DFT results

We ran DFT (LDA) on YSc$_2$N$_3$ [P$\bar{3}$m1] and found that its V/N is 12 Å³/atom.
We ran DFT (LDA) on BeBrCl [Ima2] (1 + 1 superlattice) and found that its V/N is 22 Å³/atom.
We ran DFT (LDA) on MoWRu$_4$Co$_2$ [P$\bar{6}$m2] (superlattice with a 2 + 2 repeat) (remark: doubtful) and found that its V/N is 13 Å³/atom.
We ran Stillinger-Weber (force field) on HgZnSeS [R3m] (2 + 2 superlattice) and found that its V/N is 24 Å³/atom.
We ran DFT (r2SCAN) on NaLiSb$_2$Se$_4$ [Pmm2] (superlattice with a 1 + 1 repeat) and found that its V/N is 25 Å³/atom.
We ran DFT (r2SCAN) on ZrSnS$_3$Te [P2$_1$] (superlattice with a 4 + 4 repeat) and found that its V/N is 33 Å³/atom.
When Hf2GeSiO8 [I-4] is calculated with DFT (r2SCAN), the V/N is 10 Å³/atom.
Measurements on NaAgO (I-4m2) find a volume of 17.37 Å³/atom (diffraction). We ran DFT (r2SCAN) on NaAgO [P4/mmm] (superlattice with a 2 + 2 repeat) and found that its V/N is 15 Å³/atom.
We ran DFT (PBEsol) on HfZrV4 [F-43m] (1 + 1 superlattice) and found that its V/N is 16 Å³/atom.
When HfTiN2 [C2/m] is calculated with MACE-MPA-0 (machine-learned potential), the V/N is 11 Å³/atom.
When Pt2GeSi [Pmc21] is calculated with PET-MAD-S 1.6 (machine-learned potential), the V/N is 16 Å³/atom.
When Mo4NiPtAg2 [Pmm2] (2 + 2 superlattice) is calculated with DFT (PBE), the V/N is 15 Å³/atom.
When Ti$_2$PdPtGeSi [P$\bar{4}$m2] (superlattice with a 2 + 2 repeat) is calculated with DFT (LDA), the V/N is 17 Å³/atom.
We ran PET-OMat-S (machine-learned potential) on CsRbSe [P4/mmm] (2 + 2 superlattice) and found that its V/N is 48 Å³/atom.
When Ga$_2$AlAs$_2$Sb [Imm2] is calculated with PET-OMat-S (machine-learned potential), the V/N is 26 Å³/atom.
We ran WC on ScInGaAlO$_6$ [R3] (superlattice with a 1 + 1 repeat) and found that its V/N is 11 Å³/atom.
We ran DFT (r2SCAN) on ordered Sr0.5Ba0.5HfO3 [P4/mmm] and found that its V/N is 14 Å³/atom.
When Al$_2$SbAs [P$\bar{4}$m2] (superlattice with a 3 + 3 repeat) is calculated with PET-OMAD-S+D3(BJ) (machine-learned potential), the V/N is 25 Å³/atom.
We ran DFT (r2SCAN) on LaYRh$_2$As$_2$ [Imm2] (superlattice with a 1 + 1 repeat) and found that its V/N is 21 Å³/atom.
We ran PET-OMat-S (machine-learned potential) on Mg$_3$Zn$_3$S$_2$Se$_4$ [P$\bar{4}$m2] (superlattice with a 1 + 1 repeat) and found that its V/N is 24 Å³/atom.
We ran PET-MAD-S 1.6 (machine-learned potential) on Al$_2$Ga$_2$SbAs$_3$ [P3m1] (superlattice with a 2 + 2 repeat) and found that its V/N is 24 Å³/atom.
When PtNiZn$_2$ [Pmmm] is calculated with DFT (r2SCAN), the V/N is 13 Å³/atom.
Measurements on GeTe (Fm-3m) find a volume of 27.16 Å³/atom (diffraction). We ran DFT (PBEsol) on α-GeTe [R3m] and found that its V/N is 26 Å³/atom.
We ran MACE-MPA-0 (machine-learned potential) on HfCo$_2$Si [P4/mmm] and found that its V/N is 13 Å³/atom.
When Mn3GaC (Pm-3m) is measured, the volume is 11.83 Å³/atom (diffraction). We ran DFT (PBEsol) on antiperovskite Mn3GaC [Pm-3m] and found that its V/N is 11 Å³/atom.
When FeNiSeTe [P3m1] (superlattice with a 3 + 3 repeat) is calculated with DFT (PBE), the V/N is 17 Å³/atom.
When Li$_2$TaNbN$_2$Cl$_2$ [P$\bar{6}$m2] (superlattice with a 3 + 3 repeat) is calculated with DFT (PBEsol), the V/N is 13 Å³/atom.
We ran PET-OMAD-S (machine-learned potential) on TaNb$_3$BiAsP$_2$ [Pm] (superlattice with a 2 + 2 repeat) and found that its V/N is 18 Å³/atom.
We ran MACE-MPA-0 (machine-learned potential) on CuAu-I ordered InGaAs2 [P-4m2] and found that its V/N is 27 Å³/atom.
When Ti$_2$TaVMo$_2$ [Pmma] (superlattice with a 2 + 2 repeat) is calculated with DFT (PBE), the V/N is 17 Å³/atom.
When MnCoPdNi [Pmmm] is calculated with DFT (PBEsol), the V/N is 12 Å³/atom.
When NaAgSe [P4/nmm] (superlattice with a 1 + 1 repeat) is calculated with DFT (PBEsol), the V/N is 23 Å³/atom.